Computed values

At the r2SCAN level, ScAuSnS2Se [Cmcm] shows a mean atomic volume of 23 Å³/atom.
At the PET-OMAD-S (machine-learned potential) level, Hf2Ga2Al [Fdd2] shows a mean atomic volume of 17 Å³/atom.
According to PBEsol+D3(BJ), BaGeAsP [I212121] has a mean atomic volume of 26 Å³/atom.
At the PBEsol level, CaMg3F8 [Pm-3m] shows a mean atomic volume of 11 Å³/atom.
At the rVV10 level, Mo3WS8 [Imm2] shows a mean atomic volume of 19 Å³/atom.
At the PET-OMat-S (machine-learned potential) level, HfNi2Cu [I4/mmm] shows a mean atomic volume of 13 Å³/atom.
According to r2SCAN, CoNi2Te2 [Ibam] has a mean atomic volume of 16 Å³/atom.
At the CHGNet 0.3.0 (machine-learned potential) level, Fe2Si [P-3m1] shows a mean atomic volume of 11 Å³/atom.
According to PET-OMat-S (machine-learned potential), Nb6Mo5Ge [Immm] has a mean atomic volume of 17 Å³/atom.
At the r2SCAN level, BaMo3Se3 [P63/m] shows a mean atomic volume of 23 Å³/atom.
At the r2SCAN level, Mg3Pr [Fm-3m] shows a mean atomic volume of 26 Å³/atom. Experiment gives it a volume of 25.48 Å³/atom (diffraction).
According to r2SCAN, LaAuSi [Cmcm] has a mean atomic volume of 23 Å³/atom.
At the r2SCAN level, YMnPdSi2 [I-4m2] shows a mean atomic volume of 16 Å³/atom.
According to r2SCAN, SrMgHg2Al2 [C2/m] has a mean atomic volume of 23 Å³/atom.
At the r2SCAN level, HfRuPdGa [I-4m2] shows a mean atomic volume of 16 Å³/atom.
At the PBEsol level, TaW [P-1] shows a mean atomic volume of 17 Å³/atom.
At the GFN1-xTB (tight binding) level, GeCSi6 [Cmm2] shows a mean atomic volume of 20 Å³/atom.
According to MACE-MPA-0 (machine-learned potential), Rb2KAg3C6 [C2/m] has a mean atomic volume of 26 Å³/atom.
According to PBEsol, SrCaLa2Ag2Te6 [Pm] has a mean atomic volume of 31 Å³/atom.
According to PBEsol, In3Ga2As4Sb [Cm] has a mean atomic volume of 27 Å³/atom.
According to r²SCAN+SOC, V4W [R-3m] has a mean atomic volume of 14 Å³/atom.
According to PET-OMat-S (machine-learned potential), A15 V3Ni has a mean atomic volume of 13 Å³/atom.
According to PBEsol, Zr2V3Ir [P63/mmc] has a mean atomic volume of 16 Å³/atom.
According to r²SCAN+D3(BJ)-ATM, SrRh2Zn [R-3m] has a mean atomic volume of 22 Å³/atom.
According to PBEsol, Ga6NSb3As2 [Pm] has a mean atomic volume of 23 Å³/atom.
At the HISS level, Mn2FeRuNi2Ga2 [P-4m2] (remark: doubtful) shows a mean atomic volume of 13 Å³/atom.
At the rev-vdW-DF2 level, TiSn3S7Se [Pm] shows a mean atomic volume of 23 Å³/atom.
According to MACE-MPA-0 (machine-learned potential), VNb2TaO8 [Imm2] (remark: not the ground state) has a mean atomic volume of 12 Å³/atom.
At the r2SCAN level, In2PAs [Pca21] shows a mean atomic volume of 25 Å³/atom.
At the HSE06 level, YbBr2 [Pnnm] shows a mean atomic volume of 33 Å³/atom. In experiments on it, the volume is 33.46 Å³/atom (diffraction).
At the PBEsol level, Sc2Zn2Si [C2/m] shows a mean atomic volume of 16 Å³/atom.
At the OFR2 level, Ta4Mo3 [P6/mmm] shows a mean atomic volume of 17 Å³/atom.